First-principles data

When Ta in Im-3m, #229 (+2.4% axial strain in the [111] direction) is calculated with r2SCAN meta-GGA, the cell volume per atom is 18.2 Å^3/atom. Experimentally, unstrained Ta (Im-3m) has a volume of 18.06 Å³/atom (diffraction).